First-principles data

- Pd6 S1 (R-3m, No. 166): mBEEF volume 14.8 Å³ per atom
- Hf1 Ni3 Pt3 Ti1 (Fmmm, No. 69), at a pressure of 6 GPa: PET-MAD-S 1.6 (machine-learned potential) volume 13.5 Å³ per atom
- Al2 Ru5 Ti3 (P4/mmm, No. 123): SevenNet-0 (machine-learned potential) volume 14.2 Å³ per atom
- MgY2Se4 (Aem2): r2SCAN meta-GGA volume 33.1 Å³ per atom
- Au1 Cu1 P1 S4 (I-4, No. 82): DFT (PBEsol) volume 20.7 Å³ per atom
- Pt3 Si3 Ti2 Zr1 (P3m1, No. 156), (0001)-plane biaxial strain: -1%: r2SCAN meta-GGA volume 17.4 Å³ per atom
- InBi (P42/mnm): DFT (PBEsol) volume 40.1 Å³ per atom; vs observed: InBi (P4/nmm): volume = 29.88 Å³/atom (diffraction)
- Ca1 In5 O8 (F-43m, No. 216): r2SCAN meta-GGA volume 14.3 Å³ per atom
- Se5 Te1 Ti2 Zr1 (P3m1, No. 156), (0001)-plane biaxial strain: +3%: optPBE-vdW volume 26.2 Å³ per atom
- Mn1 O2 (Pnnm, No. 58): DFT (PBEsol) volume 9.0 Å³ per atom; vs observed: Mn1 O2 (P42/mnm): volume = 9.25 Å³/atom (diffraction)
- S2 Te1 (R-3m, No. 166): r2SCAN+D3(BJ) volume 24.8 Å³ per atom
- UAu2 (Cmmm), +3% biaxial strain in the (001) plane: DFT (PBEsol) volume 20.2 Å³ per atom; vs observed: unstrained UAu2 (P-3m1): volume = 20.30 Å³/atom (diffraction)
- InSbSeTe2 (C2): SevenNet-l3i5 (machine-learned potential) volume 34.7 Å³ per atom
- Cr1 Hf4 N5 (R-3m, No. 166): PET-OMat-S (machine-learned potential) volume 11.0 Å³ per atom
- Mn1 Ni6 Rh1 (Fmmm, No. 69): DFT (PBEsol) volume 11.1 Å³ per atom
- HfFe4Pd (F-43m): PET-OMat-S (machine-learned potential) volume 13.5 Å³ per atom
- Co3 Mo1 (P-6m2, No. 187): PET-OMat-S (machine-learned potential) volume 12.1 Å³ per atom; vs observed: Co3 Mo1 (P63/mmc): volume = 11.69 Å³/atom (diffraction)
- Se4 Sn1 Ta2 (Imm2, No. 44): SOGGA volume 22.5 Å³ per atom
- Cu2InAlO4 (P2/m), at 3 GPa: MACE-MPA-0 (machine-learned potential) volume 12.0 Å³ per atom
- epsilon-Ti2N (P4_2/mnm, No. 136), under uniaxial strain of -4.5% in the [001] direction: r2SCAN+D3(BJ) volume 11.8 Å³ per atom; vs observed: unstrained Ti2N (P42/mnm): volume = 12.37 Å³/atom (diffraction)
- V4Si2CN (P-3m1): DFT (PBEsol) volume 10.9 Å³ per atom
- Ca1 Ge1 Zn1 (P6_3/mmc, No. 194): r2SCAN meta-GGA volume 21.6 Å³ per atom
- Ca4Mg4Si3Ge (I4mm), +0.5% biaxial strain in the (001) plane: r2SCAN meta-GGA volume 23.5 Å³ per atom
- Ag1 As2 K4 Rb1 (R-3m, No. 166): HSE06 hybrid DFT volume 33.5 Å³ per atom
- Al4 Ga3 In1 N8 (P3m1, No. 156), under uniaxial strain of +2.25% in the [0001] direction: DFT (PBEsol) volume 11.5 Å³ per atom
- Sr2Co2CuO5 (Amm2): PET-OMat-S (machine-learned potential) volume 13.8 Å³ per atom
- Mo3 N4 W1 (C2/m, No. 12), under uniaxial strain of +2% in the [001] direction: SevenNet-0 (machine-learned potential) volume 10.3 Å³ per atom
- Ni2 O8 P1 Sb1 (Imm2, No. 44): SevenNet-0 (machine-learned potential) volume 10.0 Å³ per atom
- Ni3 Ta1 (Pm-3m, No. 221): r2SCAN meta-GGA volume 12.2 Å³ per atom; vs observed: Ni3 Ta1 (Pmmn): volume = 12.22 Å³/atom (diffraction)
- Cs2 Pb1 S4 Zn2 (C2/m, No. 12), (001)-plane biaxial strain: -0.8%: PET-OMat-S (machine-learned potential) volume 28.4 Å³ per atom
- Be2 F3 I1 (Cm, No. 8), under uniaxial strain of +0.5% in the [010] direction: HSE06+D3 volume 20.2 Å³ per atom
- Cr1 N1 V1 (P-31m, No. 162): HSE06 hybrid DFT volume 9.6 Å³ per atom